[PET-OMat-S (machine-learned potential)] Pd3NiGe4 in Pm, at 7.5 GPa: mean atomic volume = 15 Å³ per atom
[DFT-r2SCAN] TaNbO5 in Cm, monoclinic, -2.25% biaxial strain parallel to (001): conduction-band effective mass = 0.84 m_e
[DFT-PBEsol] TiO2 in P3221, trigonal, +0.75% biaxial strain parallel to (0001): a-axis length = 5.755 Å, c lattice constant = 6.211 Å, D_calc = 2.233 g/cm3, mean nearest-neighbour (NN) spacing = 1.810 Å, minimum first-shell coordination distance d_min of Ti = 1.810 Å, longest center-to-vertex distance in the Ti coordination polyhedron = 1.810 Å; vs experimental value: unstrained TiO2 (rutile, P42/mnm): density 4.24 g/cm³
[DFT-PBEsol] Ag in Fm-3m, at 3 GPa: mean atomic volume = 16 Å³ per atom; vs experimental value: Ag (Fm-3m) at ambient pressure: volume 17.05 Å³/atom (293 K, diffraction)
[PET-MAD-S 1.6+D3(BJ) (machine-learned potential)] ordered Ge1.5Si1.5N4 in Pm, monoclinic, +2% biaxial strain parallel to (100): mean atomic volume = 11 Å³ per atom
[MACE-MPA-0+D3(BJ) (machine-learned potential)] Sr2HfSnO6 in I4/m, tetragonal: mean atomic volume = 14 Å³ per atom
[DFT-PBEsol] GeSi7 in R3, +2.4% biaxial strain in the (0001) plane, other dimensions held: density of electronic states g(E) within roughly 0.2 eV on either side of the Fermi level = 0.113 states/eV per atom, half-trace of the in-plane stress tensor (compression negative) = 4.609 GPa
[DFT-PBEsol] LaTaO4 in P2/c, monoclinic, ε_[001] = +1%, uniaxial: mean atomic volume = 14 Å³ per atom; vs experimental value: unstrained LaTaO4 (Cmc21): volume 13.61 Å³/atom (diffraction)
[vdW-DF-cx] GeSc4Te7 in P-3m1, trigonal, +0.8% biaxial strain parallel to (0001): conduction-band effective mass = 0.67 m_e
[HSE06@PBE] ordered Ga0.75Al0.25N in Cm, monoclinic, +2% biaxial strain parallel to (100): calculated energy band gap = 3.2 eV; vs experimental value: Ga0.75Al0.25N (alloy, amorphous): optical gap 4.1 eV (film, from transmission cutoff near 300 nm, UV-visible transmission)
[DFT-HSE06] B1 RbCl, +1.5% biaxial strain parallel to (001): calculated direct band gap = 6.168 eV; vs experimental value: unstrained RbCl (rock salt, Fm-3m): band gap 8.5 eV (mostly low-temperature values)
[DFT-PBEsol] NaCl-type BaTe, uniaxial ε_[111] = -4.5%, ε_⊥ = 0: lowest ω_opt(Γ) (< 0 if imaginary) = 101.3 1/cm, average high-frequency dielectric constant = 6.636, polarization-averaged long-wavelength refractive index = 2.576; vs experimental value: unstrained BaTe (cubic, Fm-3m): refractive index 2.44 (at 589 nm, 298 K); unstrained BaTe (rock-salt, Fm-3m): electronic permittivity 5.66
[PBE+D3(BJ)] 1T-HfS2 in P-3m1, trigonal, ε_[1-100] = -2%, uniaxial: lowest ω_opt(Γ) (< 0 if imaginary) = 151.1 1/cm, average high-frequency dielectric constant = 9.338, polarization-averaged long-wavelength refractive index = 3.056; vs experimental value: unstrained HfS2 (CdI2 type, P-3m1): electronic permittivity 5.3 (in the basal plane, 298 K, infrared reflectance); unstrained HfS2 (P-3m1): refractive index 2.49
[HSE06@PBE] ordered Sn0.5Ge0.5S2, two-dimensional (2D) nanosheet: conduction band minimum below the vacuum level = 5.3 eV
[DFT-r2SCAN] Ag6InSn in P4/mmm, tetragonal: calculated energy band gap = 0.0 eV
[HSE06@PBE] SrCd3F8 in Pm-3m, cubic, at p = 4 GPa: calculated direct band gap = 5.766 eV